First-principles data

According to PBEsol, the (11-20) surface of PbSnO2 (R3m) (7.6 Å film) has a conduction band minimum below the vacuum level of 3.34 eV.
According to HSE06@PBE, the (10-10) surface of hexagonal InGaO3 (P63/mmc) (11.5 Å film) has a calculated minimum direct band gap of 2.687 eV. As measured, bulk InGaO3 (β-Ga2O3 type, C2/m) has a band gap of 3.3 eV (approximate).
According to LDA, an atomically thin sheet of ordered Ta₀.₅Nb₀.₅SeTe (Cm) (1 monolayer) (remark: doubtful: it includes the strain energy of another functional's geometry) has a formation energy per atom of -0.57 eV/atom.
At the revPBE level, a neutral sulfur antisite on the tungsten site in a sheet of WSSe (36-atom simulation cell, with respect to the elemental phases) (remark: doubtful: it includes the strain energy of another functional's geometry) shows an E_form of 6.27 eV.
At the PET-OMat-S (machine-learned potential) level, CsRbGa2S4 (C2) shows a formation energy referenced to the C2/c phases of CsGaS₂ and RbGaS₂ of 3.716 meV atom⁻¹.
According to r²SCAN, Ta3Sb (Pm-3n) has a V/N of 18.4 A^3/atom. Experiment gives Ta3Sb (Pm-3n) a volume of 18.24 Å³/atom (diffraction).
At the PBE level, CdInAlO₄ (R3m) shows a Hill shear modulus of 40.48 GPa, a Young's modulus E in the Hill approximation of 111.2 GPa, an elastic stiffness c11 of 199.6 GPa, an elastic stiffness c12 of 106.1 GPa and an elastic stiffness c13 of 114.9 GPa.
At the LDA level, ZrTaC2 (R-3m) shows a calculated band gap of 0.00 eV.